Calculated properties

r²SCAN run on ZrSr2Si3O10 in P-1 finished: net magnetic moment = 0.0 μB/atom
HSE06 run on rutile HfO2 in P42/mnm finished: calculated least direct gap = 5.63 eV; vs lab value: HfO2 (phase not stated): smallest direct gap 5.9 eV
r²SCAN+rVV10 run on Cs2NiSb2 (cesium nickel antimonide) in Cmmm finished: largest atomic moment = 0.46 μB, magnetisation = 0.00 T, size of the spin polarisation at Fermi level = 0.0 %, lead of parallel spins over the best other order = -7 meV per magnetic atom
r²SCAN run on PbN3Br in Pnma finished: net magnetic moment = 0.0 μB/atom
r²SCAN run on ThMn2B6 (thorium manganese boride) in Immm finished: volume = 9 Å³/atom
r²SCAN run on Y2CO in I41/amd finished: net magnetic moment = 0.0 μB/atom
r²SCAN+rVV10 run on hexagonal perovskite Nb4Ba5O15 finished: change of the mean refractive index with pressure = 3.59 10⁻³ per GPa, largest stress-optic coefficient = 5.64 per TPa, largest acousto-optic figure of merit for longitudinal sound = 1.51 10⁻¹⁵ s³/kg, largest Brillouin figure n⁷p²/ρv = 103 10⁻⁹ m² s/kg
r²SCAN run on MoRe2B2 (molybdenum rhenium boride) in P4/mbm finished: formation energy = -0.1 eV/atom
r²SCAN run on Li-Pd compound Li3Pd2 in R-3m finished: calculated band gap = 0.0 eV
at 0 K, r²SCAN+rVV10 run on Cs3GeI3Br2 in Amm2 finished: largest clamped Pockels coefficient r = 54.23 pm/V, clamped n³r in the best direction = 418.2 pm/V, largest clamped n³r over the permittivity along the field = 40.87 pm/V
r²SCAN+rVV10 run on SbF3 in C2/m finished: formation energy = -2.4 eV/atom; vs lab value: SbF3 (orthorhombic, Ama2): formation enthalpy -915.5 kJ/mol (298 K)
isotropic Eliashberg theory in PBEsol run on alpha-Ta2C in P-3m1 finished: superconducting temperature by isotropic Eliashberg theory = 0.0 K; vs lab value: superconducting temperature 3.2 K
the Bethe-Salpeter equation (on r²SCAN's bands, from G0W0's gap) run on Li2GeWO6 in R3, gap: G0W0 finished: calculated photon energy of the first bright exciton (counted from G0W0's gap) = 4.07 eV
r²SCAN+rVV10 run on Cs2AgGaCl6 in Fm-3m finished: mean electron effective mass = 0.30 m_e
PBEsol, harmonic run on WGe2 (tungsten germanide) in Pnma, element: Ge finished: lowest optical phonon at Γ (negative if imaginary) by PBEsol = 99 cm⁻¹, highest phonon at Γ without the LO shift by PBEsol = 285 cm⁻¹, lowest phonon among the waves that double the cell (negative if imaginary) by PBEsol = 62 cm⁻¹, most imaginary phonon (negative, or 0 if there is none) by PBEsol = 0 cm⁻¹, top of the phonon spectrum by PBEsol = 287 cm⁻¹, mean phonon frequency by PBEsol = 188 cm⁻¹
r²SCAN run on Li-Pd-Cu compound Li3Pd2Cu in P-3m1 finished: volume = 14 Å³/atom
r²SCAN run on orthorhombic KSCN finished: volume = 21 Å³/atom; vs lab value: volume 20.93 Å³/atom (diffraction)
r²SCAN+D4 run on AlLi4H3O2 in R-3m finished: volume = 8 Å³/atom
HSE06 run on wurtz-kesterite ZnAg2SiS4 finished: formation energy = -0.6 eV/atom
r²SCAN+rVV10 run on UV2O8 (uranium vanadium oxide) in Pnma finished: volume = 15 Å³/atom; vs lab value: volume 15.90 Å³/atom (diffraction)
optB86b-vdW run on LiPaN2 (lithium protactinium nitride) in I41/amd finished: formation energy = -1.5 eV/atom
r²SCAN run on Ni2B (nickel boride) in Fm-3m finished: formation energy = -0.2 eV/atom; vs lab value: Ni2B (tetragonal, I4/mcm): formation enthalpy -63.8 kJ/mol (298 K)
r²SCAN, for the best-conducting or the mean polarisation run on Lu-Ni-Sn compound LuNiSn4 in Cmmm finished: energy of the lowest plasmon for the best-conducting or the mean polarisation = 14.63 eV
r²SCAN+rVV10, from the optical spectrum run on TaHg3ClF5 in Cm finished: plasma energy of the free electrons = 4.29 eV
r²SCAN run on Li3Pd3InGe5 in Pbam finished: volume = 16 Å³/atom
HSE06 run on AlBaSiH in P3m1 finished: calculated band gap = 1.2 eV
r²SCAN run on MgTeO4 in Cmmm finished: formation energy = -1.8 eV/atom
HSE06 run on KScP2O7 in R3m finished: calculated least direct gap = 6.53 eV
r²SCAN run on Li2GeO3 in Cc finished: net magnetic moment = 0.0 μB/atom
r²SCAN run on Ba2AgTeO6 in I4/m finished: net magnetic moment = 0.0 μB/atom
HSE06 run on W2O3SBr4 in Cm finished: calculated band gap = 1.6 eV
r²SCAN run on AcTaO4 (actinium tantalum oxide) in Cmc21 finished: electronic permittivity = 4.53, lowest optical vibration at Γ = 36 cm⁻¹, highest vibration at Γ, with the longitudinal shift = 824 cm⁻¹, mean frequency of the polar vibrations = 85 cm⁻¹, ions' part of the static permittivity = 62.9